Computed values

| crystal | space group | system | functional | result | experimental value |
|---|---|---|---|---|---|
| AsS2Tm3 | Immm | - | DFT (r2SCAN) | bulk modulus 101 GPa | - |
| Dy2Nb3Si4 | Pnma | elements: metals | DFT (r2SCAN) | energy of the cheapest swap of two unlike atoms 1.98 eV | - |
| Na3La9O3(BO3)8 | P-62m | - | r2SCAN+U, at the ground state's structure | estimated depth of Ce³⁺'s 5d level below the conduction band 0.34 eV | - |
| AsHgNaO4 | Cmcm | V_O^0 defect | DFT (r2SCAN) | change of the net moment by a vacancy 0.00 μB | - |
| HgSnSbP | Cc | - | r2SCAN+rVV10 | shear modulus 25 GPa; Young's modulus 64 GPa | - |
| La2Pd4Zn5 | Fmmm | - | DFT (r2SCAN) | shear modulus 33 GPa; Young's modulus 89 GPa | - |
| Al3InSb4 | P-43m | - | DFT (r2SCAN) | calculated least direct gap 1.21 eV | - |
| Ag5GeO4 | P21/c | - | hybrid DFT (HSE06) | volume 14.9 Å³ per atom | volume = 14.56 Å³/atom (diffraction) |